D03 Mg3Nd: calculated and measured properties

### Lattice constant a
| source | value | notes |
|---|---|---|
| PBEsol | 7.374 Å | calculated |
| expt. | 7.41 Å | probably Fe3Al type (D0_3), originally reported as B32 structure |

### Volume
| source | value | notes |
|---|---|---|
| HSE06 | 27.17 Å³/atom | calculated |
| PBEsol | 25.06 Å³/atom | calculated |
| PBE | 25.51 Å³/atom | calculated |
| PBEsol+U | 26.53 Å³/atom | calculated |
| SevenNet-0 (machine-learned potential) | 25.47 Å³/atom | calculated |
| r2SCAN+rVV10 | 25.13 Å³/atom | calculated |
| HSE12 | 27.49 Å³/atom | calculated |
| SOGGA | 24.94 Å³/atom | calculated |
| r2SCAN | 25.36 Å³/atom | calculated |
| MACE-MPA-0 (machine-learned potential) | 25.2 Å³/atom | calculated |
| LDA+U | 25.26 Å³/atom | calculated |
| expt. | 25.23 Å³/atom | diffraction |